Simulation summary

Sr₂UTiS₆ in C2/m by r²SCAN → volume 24.0 Å³/atom
Cs₂SrCrI₆ in C2/m by r2SCAN+U+rVV10 → volume 44.3 Å³/atom
HfFe₄Ge₆ in I4̄2m by r²SCAN → volume 14.7 Å³/atom
Ba₂CeUAs₄ in P2/m by r2SCAN+rVV10 → volume 30.5 Å³/atom
CuMnTeO₆ in Pc by r2SCAN+U → volume 10.3 Å³/atom
Tb₂AuAl₆Si₄ in R3̄m by r²SCAN → volume 19.6 Å³/atom; vs experiment: volume 19.61 Å³/atom (293 K, diffraction)
C6H15Cl3N3P3 in P-1 by r2SCAN+rVV10 → volume 11.1 Å³/atom; vs experiment: volume 11.81 Å³/atom (180 K, diffraction)
CsYSiO₄ in P2₁/m by r²SCAN → volume 17.2 Å³/atom
HfTiGe in I4/mmm by r²SCAN → volume 17.8 Å³/atom
AgCuRuF6 in P42nm by r²SCAN → volume 13.6 Å³/atom
ZnMnO₃ in Pnma by r2SCAN+U → volume 11.2 Å³/atom
Hf₂Cu₂Ga₃ in Cmcm by r²SCAN → volume 15.9 Å³/atom
LiBaGdS3 in Cmcm by r²SCAN → volume 24.1 Å³/atom
Ag₃Bi₃TiSe₈ in R3̄m by r2SCAN+rVV10 → volume 25.1 Å³/atom
KCuP3O9 in P1 by r2SCAN+U → volume 14.8 Å³/atom
Ca₂YCu₉ in R3̄m by r²SCAN → volume 15.7 Å³/atom
SnNbSe2 in P63/mmc by r²SCAN → volume 23.7 Å³/atom
MgRhZn₄ in Pmma by r²SCAN → volume 15.2 Å³/atom
LaMoN₃ in C2/c by r²SCAN → volume 16.3 Å³/atom
Eu2IrH6 in Fm-3m by r²SCAN → volume 11.8 Å³/atom
C₈H₁₁N₃O₃S in P1̄ by r2SCAN+rVV10 → volume 9.6 Å³/atom
CeNi(BO3)2 in R-3 by r2SCAN+U → volume 10.6 Å³/atom
PtCuIn4 in P4/mmm by r²SCAN → volume 21.4 Å³/atom
C₁₄H₁₀N₂O₉Re₂ in P1̄ by r2SCAN+rVV10 → volume 11.9 Å³/atom
Cu₃ZnMn₄O₁₂ in Im3̄ by r2SCAN+U → volume 9.2 Å³/atom
TmMn₆Sn₆ in P6/mmm by r²SCAN → volume 19.1 Å³/atom
ordered AuBr₀.₂₅Cl₀.₇₅ in Cmm2 by r2SCAN+rVV10 → volume 25.0 Å³/atom
Ba₂MnZrS₆ in P2₁/c by r²SCAN → volume 23.1 Å³/atom
RbDy₂CuSeS₃ in Cmcm by r²SCAN → volume 24.0 Å³/atom
La₂Ag₃ZnGa₄ in P4̄m2 by r²SCAN → volume 20.8 Å³/atom
Na4BaCu3F12 in Im-3 by r2SCAN+U → volume 12.9 Å³/atom
Na₆Cu₉(PO₄)₈ in P1̄ by r²SCAN → volume 11.4 Å³/atom; vs experiment: volume 11.40 Å³/atom (diffraction)